Computed values

Calculations on HgS (P3121) with HSE06 yield a calculated smallest valence-to-conduction band separation at the same k-point of 2.91 eV, a calculated density of 7.08 g/cm^3 and a decomposition energy ΔE$_d$ (compound minus competing phases) of -131 meV per atom. Measurements on HgS (P3121) find a band gap of 2.0 eV (red form) and a density of 8.09 g/cm³ (cinnabar).
With r2SCAN+rVV10, we obtain for AgScS$_2$ (Fd$\bar{3}$m) a calculated smallest valence-to-conduction band separation at the same k-point of 1.84 eV.
With r2SCAN+rVV10, we obtain for In$_2$GaN$_3$ (Cmc2$_1$) a calculated smallest valence-to-conduction band separation at the same k-point of 0.64 eV.
With HSE06, we obtain for Ti$_2$Ta$_2$O$_9$ (Cmmm) a calculated smallest valence-to-conduction band separation at the same k-point of 3.72 eV, a calculated density of 6.09 g/cm^3 and a decomposition energy ΔE$_d$ (compound minus competing phases) of 11 meV per atom.
Calculations on SrCaAlVO$_6$ (F$\bar{4}$3m) with r²SCAN yield a calculated smallest valence-to-conduction band separation at the same k-point of 1.61 eV.
With HSE06, we obtain for BiScS$_3$ (P2$_1$/m) a calculated smallest valence-to-conduction band separation at the same k-point of 2.42 eV.
Calculations on KTaSe$_2$ (P6$_3$/mmc) with HSE06 yield a calculated smallest valence-to-conduction band separation at the same k-point of 1.54 eV, a calculated energy gap including spin-orbit interaction of 1.02 eV, a calculated density of 6.99 g/cm^3 and a decomposition energy ΔE$_d$ (compound minus competing phases) of 66 meV per atom.
Calculations on MgZn$_2$O$_3$ (Immm) with r²SCAN yield a calculated smallest valence-to-conduction band separation at the same k-point of 3.10 eV. When MgZn2O3 (alloy, P63mc) is measured, the band gap is 3.99 eV (film, optical transmission).
With HSE06, we obtain for MnCoP$_4$ (P2$_1$2$_1$2) a calculated smallest valence-to-conduction band separation at the same k-point of 0.38 eV.
Calculations on BaSrSi (F-43m) with HSE06 yield a calculated smallest valence-to-conduction band separation at the same k-point of 0.57 eV.
With HSE06, we obtain for Ti$_3$Ru$_2$O$_{11}$ (C2/c) a calculated smallest valence-to-conduction band separation at the same k-point of 1.62 eV.
Calculations on MgIn$_2$S$_4$ (magnesium indium sulfide) (Fd$\bar{3}$m) with HSE06 yield a calculated smallest valence-to-conduction band separation at the same k-point of 2.75 eV.
With HSE06, we obtain for GeWO$_4$ (C2/m) a calculated smallest valence-to-conduction band separation at the same k-point of 1.59 eV.
With HSE06, we obtain for ZnSnO$_2$ (C2/m) a calculated smallest valence-to-conduction band separation at the same k-point of 2.81 eV.
Calculations on MoO3 (Ama2) with r2SCAN+U yield a calculated smallest valence-to-conduction band separation at the same k-point of 3.60 eV. In experiments on MoO3 (orthorhombic alpha-MoO3, Pnma), the smallest direct gap is 3.2 eV (nanostructure, diffuse reflectance spectroscopy).
With r2SCAN+U, we obtain for Mg4W2O9 (C2/c) a calculated smallest valence-to-conduction band separation at the same k-point of 1.66 eV.
With HSE06, we obtain for SnS2 (P-3m1) a calculated smallest valence-to-conduction band separation at the same k-point of 2.78 eV, a calculated energy gap including spin-orbit interaction of 2.50 eV, a calculated density of 3.81 g/cm^3 and a decomposition energy ΔE$_d$ (compound minus competing phases) of -75 meV per atom. As measured, it has a smallest direct gap of 2.88 eV (CdI2 type, single crystal, forbidden direct transitions, optical absorption), a band gap of 2.34 eV (indirect absorption edge at 5-300 K) and a density of 4.5 g/cm³ (berndtite, synthetic).
With r2SCAN+rVV10, we obtain for ordered Hg$_{0.5}$Zn$_{0.5}$BeTe$_2$ (Pc) a calculated smallest valence-to-conduction band separation at the same k-point of 1.77 eV.
With HSE06, we obtain for GdAu$_3$O$_6$ (P31m) a calculated smallest valence-to-conduction band separation at the same k-point of 3.60 eV, a calculated energy gap including spin-orbit interaction of 3.21 eV, a calculated density of 10.44 g/cm^3 and a decomposition energy ΔE$_d$ (compound minus competing phases) of -18 meV per atom.
With r2SCAN+rVV10, we obtain for YAl$_2$(BO$_3$)$_2$(OH)$_3$ (P3) a calculated smallest valence-to-conduction band separation at the same k-point of 6.33 eV.
Calculations on ZnThN$_2$ (Cm) with HSE06 yield a calculated smallest valence-to-conduction band separation at the same k-point of 3.32 eV and a calculated density of 8.51 g/cm^3.
With HSE06, we obtain for Li2Zn2InGaP4 (P3m1) a calculated smallest valence-to-conduction band separation at the same k-point of 1.34 eV, a calculated density of 4.12 g/cm^3 and a decomposition energy ΔE$_d$ (compound minus competing phases) of 72 meV per atom.
With HSE06, we obtain for BaSbO$_3$ (I4/m) a calculated smallest valence-to-conduction band separation at the same k-point of 2.73 eV. In experiments on BaSbO3 (breathing-distorted cubic perovskite, Fm-3m), the smallest direct gap is 2.54 eV (powder, 300 K, diffuse reflectance spectroscopy).
Calculations on Zn2SnSeSCl4 (Pmm2) with HSE06 yield a calculated smallest valence-to-conduction band separation at the same k-point of 2.17 eV and a calculated energy gap including spin-orbit interaction of 1.84 eV.
Calculations on ordered Zr$_{0.5}$Ti$_{0.5}$Ru$_2$Sn (P4/mmm) with HSE06 yield a calculated smallest valence-to-conduction band separation at the same k-point of 0.58 eV.
With HSE06, we obtain for ordered Cd$_{0.5}$Zn$_{0.5}$As$_2$ (P2$_1$/c) a calculated smallest valence-to-conduction band separation at the same k-point of 1.00 eV.
With HSE06, we obtain for CdZnSb2 (Pca21) a calculated smallest valence-to-conduction band separation at the same k-point of 0.94 eV.
Calculations on Sr$_2$Ga$_2$O$_5$ (Pbca) with r2SCANh yield a calculated smallest valence-to-conduction band separation at the same k-point of 4.66 eV, a calculated energy gap including spin-orbit interaction of 4.66 eV, a calculated density of 5.11 g/cm^3 and a decomposition energy ΔE$_d$ (compound minus competing phases) of -1 meV per atom.
Calculations on AgVO$_3$ (silver metavanadate) (R3c) with HSE06 yield a calculated smallest valence-to-conduction band separation at the same k-point of 2.85 eV.
Calculations on KTl$_2$AlF$_6$ (Fm$\bar{3}$m) with HSE06 yield a calculated smallest valence-to-conduction band separation at the same k-point of 5.83 eV and a calculated energy gap including spin-orbit interaction of 5.60 eV.
Calculations on vacancy-ordered double perovskite cesium hexaiodostannate(IV) with HSE06 yield a calculated smallest valence-to-conduction band separation at the same k-point of 0.77 eV.
With HSE06, we obtain for TiPtPb (F$\bar{4}$3m) a calculated smallest valence-to-conduction band separation at the same k-point of 2.00 eV.